First-principles data

We ran PBE+D3(BJ) on SnAl2CdO6 (space group P-3m1, #164) and found that its ΔEf is -2.07 eV/atom.

We ran PBE+U on CaMn2As2O10 (space group Fddd) and found that its ΔEf is -1.92 eV/atom.

When La2CoTi3O10 (space group I-4m2) is calculated with PBEsol, the ΔEf is -3.00 eV/atom.

We ran PBE+U on Rb4KFe3O6 (space group I-42d) and found that its ΔEf is -1.57 eV/atom.

We ran r2SCAN on ordered W0.5Mo0.5O3 (space group C2/m, #12) and found that its ΔEf is -2.15 eV/atom.

When beta-InSe is calculated with PBE+D3(BJ), the ΔEf is -0.48 eV/atom. Measurements on InSe (R3m) find a formation enthalpy of -118 kJ/mol (at 298 K).

We ran r2SCAN on WZrN2 (space group R-3m, #166) and found that its ΔEf is -0.92 eV/atom.

We ran MACE-MPA-0 (machine-learned potential) on Cu4Cd4AsP3 (space group P-43m) and found that its ΔEf is 0.09 eV/atom.